[PW91] TaSiC₂ (P6₃mc): density of states within about 0.2 eV of the Fermi level = 0.371 states/eV per atom
[PET-OMAD-S (machine-learned potential)] thenardite (Na₂SO₄), (001) in-plane biaxial strain of +4.5%: volume = 13.7 Å³/atom; vs measured: unstrained Na2SO4 (Fddd): volume = 12.67 Å³/atom (diffraction)
[PBE+D3] Cu₂La (P6/mmm), -1.5% biaxial (112̄0) strain at constant perpendicular cell length: density of states within about 0.2 eV of the Fermi level = 0.572 states/eV per atom, mean Fermi velocity = 5.573 10⁵ m/s
[PBE+U] AlGdO₃ perovskite: largest spin moment on one atom = 6.840 μB; vs measured: ordered moment = 6.1 μB (for Gd, below 0.83 of the Néel temperature, neutron diffraction)
[DFT (PBEsol)] Ba₂TeO₅ (C2/c): volume = 16.0 Å³/atom
[DFT (PBEsol)] TiScN₂ (P4/mmm), P4/mmm ordering, 22% unlike pairs: energy of formation = -2.00 eV/atom
[r2SCAN meta-GGA] hcp Ru (P63/mmc), +1.5% biaxial strain in the (0001) plane: volume = 13.8 Å³/atom; vs measured: unstrained Ru (P63/mmc): volume = 13.57 Å³/atom (diffraction)
[PET-OMat-S (machine-learned potential)] CdZnO2 (P-4m2): volume = 14.5 Å³/atom
[MACE-MPA-0 (machine-learned potential)] VTi₃CN₃ (Amm2): volume = 9.4 Å³/atom
[DFT (PBE)] NiPtTi₂Si₄ (Pm), (001) in-plane biaxial strain of +0.8%: lattice constant a = 5.460 Å, lattice constant b = 3.695 Å, lattice constant c = 5.964 Å, density = 6.374 g/cm³, mean distance to the nearest neighbour = 2.417 Å, shortest distance from Si to its first shell of neighbours = 2.303 Å
[DFT (PBEsol)] HfOTe (P3m1): density of states within about 0.2 eV of the Fermi level = 0.275 states/eV per atom, mean Fermi velocity = 3.276 10⁵ m/s
[AM05] Sc₃AlO₆ (R3), under uniaxial strain of -1.5% in the [0001] direction (remark: doubtful): mean electron mass = 2.59 m_e
[GFN1-xTB (tight binding)] MoWS₄ (Pmma), 1 GPa: volume = 17.0 Å³/atom
[AM05] SnGeN₂ (I4̄2d): energy of formation = 0.21 eV/atom
[DFT (PBEsol)] WO3 (Pm-3m): lowest optical phonon at the zone centre (negative if imaginary) = -278.6 cm⁻¹
[PET-OMat-S (machine-learned potential)] NbTaP₄ (Cm), under uniaxial strain of +0.75% in the [100] direction: volume = 16.3 Å³/atom
[DFT-LDA] NbMnB4 (Pmmm), +3% uniaxial strain along [010]: density of states within about 0.4 eV of the Fermi level = 0.454 states/eV per atom, largest spin moment on one atom = 1.759 μB
[HSE06 hybrid DFT] GaInAs₂ (P3m1): theoretical smallest direct gap = 0.441 eV; vs measured: Ga0.5In0.5As (alloy, F-43m): band gap = 0.75 eV
[r2SCAN meta-GGA] Ba2TiTaO6 (P4/mmm) (remark: doubtful: it includes the strain energy of another functional's geometry): energy of formation = -3.35 eV/atom
[PBE+D3] GaIn₃As₄ (P4̄3m), under uniaxial strain of +1.6% in the [111] direction: volume = 27.6 Å³/atom
[DFT-LDA] ScAg2 (I4/mmm): energy of formation = -0.37 eV/atom
[MACE-MPA-0 (machine-learned potential)] NbSe₂, freestanding sheet, uniaxial strain εyy = +0.5%, y in-plane and ⊥ shortest lattice vector: lowest optical phonon at the zone centre (negative if imaginary) = 111.3 cm⁻¹
[DFT (PBEsol)] CuCdPtLa (F4̄3m): density of states within about 0.2 eV of the Fermi level = 0.482 states/eV per atom, mean Fermi velocity = 5.975 10⁵ m/s
[DFT (PBE)] Zn₅CdO₆ (Cm): volume = 13.0 Å³/atom
[rVV10] HfTi₂CrN₄ (Pmmm), (001) in-plane biaxial strain of -1%: net moment = 0.20 μB/atom
[DFT (PBEsol)] InNa₃F₆ (Fm3̄m), 5 GPa: lowest optical phonon at the zone centre (negative if imaginary) = -155.9 cm⁻¹
[DFT (PBE)] PbGe (P6₃/mmc), 4.5 GPa: density of states at the Fermi level = 0.528 states/eV per atom
[MACE-MPA-0 (machine-learned potential)] K₆Si₂O₇ (P2₁/c), 8 GPa: volume = 15.4 Å³/atom; vs measured: K6Si2O7 (P21/c) at ambient pressure: volume = 17.05 Å³/atom (diffraction)
[DFT-LDA] GaMn₃N (Pm3̄m), +1.8% shear deformation between [110] and [001]: net moment = 0.58 μB/atom
[DFT (PBE)] Cr₁₀BGe₆ (P3̄1m): net moment = 0.62 μB/atom
[non-SCC DFTB (tight binding)] w-BN, under uniaxial strain of +1.5% in the [112̄0] direction: theoretical smallest direct gap = 8.482 eV; vs measured: BN (hexagonal layered, P63/mmc): smallest direct gap = 6.36 eV (film, 300 K, photocurrent excitation spectroscopy)
[DFT (PBEsol)] Ti₄CAs (I4̄m2): density of states within about 0.2 eV of the Fermi level = 0.917 states/eV per atom